First-principles data

Experiment gives unstrained CaO (Fm-3m) a volume of 13.95 Å³/atom (298 K, diffraction). PET-MAD-S 1.6 (machine-learned potential) predicts that rock-salt CaO [Fm-3m, #225] (+3% biaxial strain in the (001) plane) has a volume of 14.5 Å³/atom.